DFT-r2SCAN run on triclinic Ni6Pt3CuCo4 (No. 1) finished: volume = 11.9 Å³ per atom
OFR2 run on rhombohedral SnAl2MgO6 (No. 146) finished: volume = 9.7 Å³ per atom
DFT-HSE06 run on orthorhombic AuCu2La (No. 63) finished: volume = 20.6 Å³ per atom
PET-OMat-S (machine-learned potential) run on rhombohedral TbLiSe2 (No. 166) finished: volume = 23.5 Å³ per atom
DFT-r2SCAN run on orthorhombic Sc4La4Ge4CN (No. 65) finished: volume = 22.6 Å³ per atom
DFT-r2SCAN run on monoclinic Zn3Li3Cu8 (No. 12) finished: volume = 12.0 Å³ per atom
DFT-PBEsol run on monoclinic V2NiSe4 (No. 12) finished: volume = 16.4 Å³ per atom [lab value: volume = 17.41 Å³/atom (diffraction)]
DFT-PBEsol run on tetragonal AlGaHf (No. 129) finished: volume = 17.1 Å³ per atom